Formula, Space group, Case, Theory, Remark, Result, observed
ordered Ga0.5Al1.5O3, "R-3, #148", -1% [11-20] uniaxial strain, GGA-PBEsol, -, mean electron mass 0.35 electron masses, -
ordered In1.5Al0.5O3, "R3, #146", -, HSE06, -, calculated band gap 3.10 eV, -
alpha-quartz silicon(IV) oxide, "P3_221, #154", +3% biaxial strain parallel to (0001), r2SCAN+D3(BJ)-ATM, without LO-TO splitting, top optical phonon 1166 cm⁻¹, "unstrained SiO2 (P3221): highest zone-centre phonon 1157 cm⁻¹ (1.5 K, infrared reflectivity fit)"
L12 Pt3In, Pm-3m, -, r²SCAN, -, elastic constant C44 88.84 GPa; Poisson's ratio (Hill average) 0.355; longitudinal speed of sound in a polycrystal 4.177 km/s; transverse speed of sound in a polycrystal 1.982 km/s; elastic Debye temperature 262.5 K, "Debye temperature 272 K (Cu3Au type, calorimetric, extrapolated to 0 K)"
ordered GeTe0.5Se0.5, "Pmc2_1, #26", -, PET-OMAD-S (machine-learned potential), doubtful: it includes the strain energy of another functional's geometry, energy of formation -0.10 eV per atom, -
MnFeB2, "P2_1/m, #11", +1% biaxial strain parallel to (001), GGA-PBEsol, -, volume 8.0 Å³ per atom, -
Co2PtCu4, "R3m, #160", -3.6% biaxial strain parallel to (0001), LDA (VWN), -, density of states within about 0.2 eV of the Fermi level 0.769 states/eV per atom; spin polarisation near the Fermi level -55.17 %; largest spin moment on one atom 1.602 μB, -
cadmium difluoride (CdF2), "P4_2/mnm, #136", -, GGA-PBEsol, -, energy of formation -2.13 eV per atom, CdF2 (Fm-3m): formation enthalpy -2.384 eV/atom (298 K)
Ag3In, "Cmmm, #65", -, GGA-PBE, doubtful, mean Fermi velocity 10.32 10⁵ m/s, -
Hf2ZrVO8, Pmm2, -, PBE+U, -, mean electron mass 0.83 electron masses, -
Co21Ga2C6, "Fm-3m, #225", -, GGA-PBE, -, lattice constant a 10.33 Å, -
Mo4S7Se, P3m1, -, LDA, doubtful: it includes the strain energy of another functional's geometry, energy of formation -1.12 eV per atom, -